Calculated properties

[DFT (r2SCAN)] orthorhombic Mg3ReN4 (space group Pmn2_1, no. 31): net spin moment = 0.1 μ_B/atom
[DFT (r2SCAN)] monoclinic TaV5C4 (space group C2/m, no. 12): electrical resistivity at 300 K = 53 micro-ohm cm
[DFT (r2SCAN)] Hf2AlGe3 (space group Amm2), (100) surface: surface formation energy = 1.5 J m⁻²
[r2SCAN+rVV10] rhombohedral RbKSn2O3 (space group R-3m, no. 166): G = 26 GPa, modulus of elasticity in tension = 62 GPa
[DFT (r2SCAN)] orthorhombic Sc2BiTe (230) surface (space group Pbcm, no. 57): WF = 3.8 eV
[DFT (r2SCAN)] γ-Y2Si2O7 (space group P2_1/c, no. 14): a-axis lattice thermal conductivity at 300 K (r2SCAN, phonon BTE) = 5.61 W/(m·K), lattice thermal conductivity along the b axis at 300 K (BTE, r2SCAN) = 5.71 W/(m·K), lattice contribution to the c-axis thermal conductivity at 300 K from Boltzmann transport theory at the r2SCAN level = 6.18 W/(m·K), phonon mean free path at 50% cumulative lattice thermal conductivity at 300 K (BTE, r2SCAN) = 36.3 nm, average LTC at 300 K excluding isotope scattering, from r2SCAN Boltzmann transport calculations = 5.88 W/(m·K), τ_4ph⁻¹/τ_tot⁻¹ for heat-carrying modes (r2SCAN-BTE, T = 300 K) = 12.6 %; vs measured: Y2Si2O7 (C2/m): thermal conductivity = 6.3 W/(m K) (polycrystal, 295 K, steady-state thermoreflectance), thermal conductivity = 5.4 W/(m K) (295 K)
[r2SCAN+rVV10] kesterite Cu2ZnGeS4 (space group I-4, no. 82): net spin moment = 0.0 μ_B/atom
[hybrid DFT (HSE06)] monoclinic AgCd2AlS4 (space group Cm, no. 8): net spin moment = 0.0 μ_B/atom
[r2SCAN+rVV10] baddeleyite-type NbON: volume = 11 A^3/atom; vs measured: volume = 10.65 Å³/atom (diffraction)
[DFT (r2SCAN)] Ag2Al2TeS3 (space group C2): G = 19 GPa, modulus of elasticity in tension = 51 GPa
[the Boltzmann equation for a metal (on r2SCAN's electron-phonon coupling, with PBEsol's spin-orbit correction)] rhombohedral ScTaC2 (space group R-3m, no. 166): r2SCAN electron mean free path at 300 K, including any spin-orbit correction = 14.2 nm, phonon contribution to the electrical resistivity at 300 K at the r2SCAN level, with any spin-orbit coupling (SOC) correction included = 21.08 micro-ohm cm, ρ(300 K) for 8 nm × 8 nm wire (r2SCAN, SOC-corrected where applicable) = 55.0 micro-ohm cm, r2SCAN Drude scattering time τ of electrons at 300 K, including any SOC correction = 18.5 fs, ρ_max/ρ_min over directions (r2SCAN, SOC-corrected where applicable) = 1.03, lowest principal value of ρ_e-ph at 300 K from r2SCAN with any correction for spin-orbit interaction = 20.85 micro-ohm cm
[DFT (r2SCAN)] InSb(P2O7)2 (space group Pna21): electronic contribution to the dielectric constant from r2SCAN = 2.75
[Meep, on r2SCAN with the gap of HSE06] monoclinic IrV3O9 (space group C2/c, no. 15): ER of the wire-grid polarizer (WGP) at 248 nm = 20.4 dB, WGP transmission T (λ = 248 nm) = 50 %
[r2SCAN+U] triclinic CuFe2Ti3(PO4)6 (space group P1, no. 1) (remark: the magnetic order is undecided): net spin moment = 0.2 μ_B/atom
[DFT (r2SCAN)] MgBe2Te3 (space group Cmc21), temperature: 300: phonon thermal conductivity κ_ph in the direction where it is highest, from the Boltzmann equation with r2SCAN at 300 K = 18.36 W/(m·K), average LTC at 300 K excluding isotope scattering, from r2SCAN Boltzmann transport calculations = 20.33 W/(m·K), τ_4ph⁻¹/τ_tot⁻¹ for heat-carrying modes (r2SCAN-BTE, T = 300 K) = 11.6 %, phonon mean free path at 50% cumulative lattice thermal conductivity at 300 K (BTE, r2SCAN) = 122.6 nm, a-axis lattice thermal conductivity at 300 K (r2SCAN, phonon BTE) = 15.45 W/(m·K), lattice thermal conductivity along the b axis at 300 K (BTE, r2SCAN) = 17.10 W/(m·K)
[hybrid DFT (HSE06)] rhombohedral SrGa2P2 (space group R-3m, no. 166): computed smallest direct gap = 0.94 eV, computed fundamental gap including spin–orbit effects = 0.63 eV